Simulation summary

HSE06+D3 run on BCl3 (space group P63/m) finished: calculated smallest direct gap = 6.480 eV
LDA run on Cs2SeCl4Br2 (space group I4/mmm) finished: mean electronic relative permittivity = 3.717, long-wavelength refractive index (mean over directions) = 1.928, birefringence (extraordinary less ordinary index) = 0.106
MACE-MPA-0 (machine-learned potential) run on MgRhZn (space group Imma) finished: volume = 16.2 Å³/atom
r²SCAN run on Ga3AlSbP3 (space group Pm) finished: mean distance from Ga to its 4 nearest neighbours = 2.447 Å
PBEsol run on LuBiO4 (space group C2/c) finished: lowest optical phonon at the zone centre (negative if imaginary) = 85.92 cm⁻¹
LDA run on cubic strontium ferrate(IV) finished: density of states within about 0.2 eV of the Fermi level = 0.238 states/eV per atom, spin polarisation near the Fermi level = -32.73 %, largest spin moment on one atom = 2.646 μB; vs observed: ordered moment 2.7 μB (perovskite, for Fe, 77 K, helical spin structure)
PBEsol+DMFT run on CoPtAl2 (space group P2_1) finished: largest lasting moment of a d shell in the paramagnet = 0.446 μB, largest instantaneous moment of a d shell = 1.398 μB, mass enhancement of the quasiparticles = 1.612
rigid-ion Morse (force field) run on rock-salt SrO (space group Fm-3m), +1.2% shear strain between [001] and [110] (remark: without LO-TO splitting) finished: top optical phonon = 299 cm-1; vs observed: unstrained SrO (Fm-3m): highest zone-centre phonon 227 cm⁻¹ (infrared dielectric response)
r²SCAN run on SnGeC4 (space group P3m1) finished: lowest optical phonon at the zone centre (negative if imaginary) = -36.25 cm⁻¹
r²SCAN run on V2W2CN (space group I-4m2) finished: resistivity times mean free path, ρλ (along c) = 12.33 10⁻¹⁶ Ω m²
PBEsol run on FeCo2Ni5 (space group P2/m) finished: energy of formation = -0.02 eV/atom
r²SCAN run on Ga2SSe2 (space group Imm2), (001) biaxial strain, ε = +2% finished: lattice constant a = 3.911 Å, lattice constant b = 11.62 Å, lattice constant c = 5.455 Å, density = 4.413 g/cm³, mean distance to the nearest neighbour = 2.311 Å, shortest distance from S to its first shell of neighbours = 2.220 Å
PBEsol run on CsO4I (space group F-43m) finished: mean electron mass = 0.63 m_e
vdW-DF2 run on SrGa2O4 (space group P21) finished: volume = 15.7 Å³/atom; vs observed: SrGa2O4 (P21/c): volume 14.42 Å³/atom (diffraction)
HSE06 run on AuCuAsO4 (space group I-4) finished: energy of formation = -0.54 eV/atom
PBEsol run on Rb2MgGeTe4 (space group I-42m), (100) biaxial strain, ε = -0.8% finished: lowest optical phonon at the zone centre (negative if imaginary) = 42.47 cm⁻¹
PBEsol run on SrScAg5 (space group I-4m2) finished: energy of formation = -0.18 eV/atom
LDA run on Ti3Cu (space group Fm-3m), on the lattice of Ti3Ir finished: calculated band gap = 0.00 eV
r²SCAN run on CaNb2O6 (space group C2/m) (remark: doubtful) finished: hole mass (harmonic mean over directions) = 1.494 m_e
PBEsol run on Li2TlAsBr6 (space group R-3), at the lattice parameters of Li2TlSbBr6 (remark: without LO-TO splitting) finished: top optical phonon = 265 cm-1
r2SCAN+rVV10 run on HfSn4Se9Te (space group P3m1) finished: density = 6.195 g/cm³, mean distance to the nearest neighbour = 2.719 Å, lattice constant a = 3.831 Å, lattice constant c = 31.45 Å, mean distance from the Sn site to its 6 nearest neighbours = 2.715 Å
HSE06 run on In2MnZnF6 (space group Fm-3m) finished: calculated band gap = 3.76 eV
PBEsol run on LiInRuH6 (space group P312) finished: mean electron mass = 0.59 m_e
r²SCAN run on MgCd2Zn4O7 (space group Cm), (001) biaxial strain, ε = +0.5% finished: energy relative to the unstrained cell = 0.401 meV/atom, mean in-plane stress, positive in tension = 1.190 GPa
rVV10 run on Hf2NbSb (space group P4/mmm) finished: volume = 21.3 Å³/atom
r²SCAN run on Ti2Bi5Se12 (space group C2/m) finished: mean distance from the Se site to its first shell of neighbours = 2.796 Å
PBEsol run on Sc3GaN4 (space group Pmmm) finished: energy of formation = -1.58 eV/atom
Stillinger-Weber (force field) run on Hg3ZnSeTe3 (space group Cm) finished: shear modulus (Hill average) = 16.55 GPa, Young's modulus (Hill average) = 44.46 GPa, Poisson's ratio (Hill average) = 0.343, longitudinal speed of sound in a polycrystal = 3.020 km/s, transverse speed of sound in a polycrystal = 1.475 km/s, elastic Debye temperature = 157.3 K
PBEsol run on β1-Cu3Al (space group Fm-3m) finished: density of states within about 0.2 eV of the Fermi level = 0.264 states/eV per atom, mean Fermi velocity = 11.87 10⁵ m/s, shear modulus (Hill average) = 39.05 GPa, Young's modulus (Hill average) = 108.0 GPa, elastic constant C11 = 158.1 GPa, elastic constant C12 = 152.0 GPa; vs observed: Cu3Al (bcc, Im-3m): Young's modulus 81.4 GPa (polycrystal, 873 K)
PBEsol run on Cs2AgAuCd2Se4 (space group C2/m) finished: mean electronic relative permittivity = 5.891, long-wavelength refractive index (mean over directions) = 2.427
HSE06 run on GeTe (space group P3m1) finished: calculated band gap = 0.00 eV; vs observed: GeTe (R3m): optical gap 0.5 eV
PET-MAD-S 1.6 (machine-learned potential) run on In2Ga3As2Sb3 (space group Imm2) finished: lowest optical phonon at the zone centre (negative if imaginary) = 38.79 cm⁻¹